rhombohedral FrOsF₆ (francium osmium fluoride) in R-3, (11-20) surface plane, thickness t = 8.1 Å by HSE06 hybrid DFT -> calculated bandgap 3.71 eV
monoclinic Ga₃Al₃PAs₅ in Pm, point defect V_Ga (q = 0) (next to 3 As and 1 P), 24-atom simulation cell, with respect to the elemental phases by r2SCAN meta-GGA (remark: doubtful) -> defect formation enthalpy ΔH_f 3.95 eV
Ba2LaNbO6 in R-3, Mo substituting for Nb, 1 in 4 by PBEsol+SOC -> net μ_spin per cell 0.982 μB, maximum local spin moment 0.666 μB, largest magnitude of the atomic orbital moment μ_L 0.030 μB
delta-FeAl₃Si₂ in Pbcn, point defect Ge_Si, 1 out of 8 by r²SCAN+rVV10 -> density of electronic states g(E) within roughly 0.4 eV on either side of the Fermi level 0.245 states/eV per atom
K2NiF4-type barium orthostannate by rigid-ion Morse (force field) -> atomic volume 16.4 Å³ per atom [observed: volume 16.17 Å³/atom (diffraction)]
monoclinic Mo₄SeS₂Te₅ in Cm by rev-vdW-DF2 -> atomic volume 23.0 Å³ per atom
tetragonal Hf₄Ta₃NbN₄ (hafnium tantalum niobium nitride) in I4mm by HSE06 hybrid DFT -> formation energy -1.18 eV atom⁻¹
tetragonal Y₂MnAsO₈ in I-4m2, (100) surface plane, thickness t = 7.1 Å by r²SCAN+rVV10 -> total magnetic moment per atom 0.17 Bohr magnetons per atom
hexagonal ZrTa₂AlC₂ (zirconium tantalum aluminum carbide) in P6₃/mmc, point defect V_C (q = 0), supercell of 48 atoms by r2SCAN meta-GGA (remark: doubtful: the average over energy may be far from the value at the Fermi level itself, and can even change the other way) -> density of electronic states g(E) within roughly 0.4 eV on either side of the Fermi level 0.275 states/eV per atom
scheelite lithium lutetium fluoride by DFT-LDA -> effective mass of electrons 0.55 m0
Ga2AsSb in P21, (100) surface, 3.8 Å film by HSE06 hybrid DFT -> calculated bandgap 1.02 eV [observed: bulk GaAs0.5Sb0.5 (alloy, F-43m): band gap 0.81 eV]
orthorhombic Hf-Pd-Al compound HfPd₈Al₂ in Immm, (001) surface plane, thickness t = 18.2 Å by r2SCAN meta-GGA -> surface energy σ 1.60 J m-2